First-principles data

formula & space group & case & theory & result & measured \\
\hline
Hg2Cd3Te5 & R3m & +2% biaxial strain in the (11-20) plane & PET-OMAD-S (machine-learned potential) & volume 35 Å³/atom & - \\
BaLi$_{2}$HfSe$_{4}$ & I-42m, #121 & - & LDA & mean electron effective mass 0.79 m_e & - \\
alpha-PbO & P4/nmm & - & HISS & theoretical smallest direct gap 3.715 eV; hole mass (harmonic mean over directions) 2.462 m_e & smallest direct gap 2.84 eV (300 K, optical absorption) \\
Cs$_{3}$KO$_{8}$ & C2, #5 & - & SevenNet-l3i5 (machine-learned potential) & formation energy -0.9 eV/atom & - \\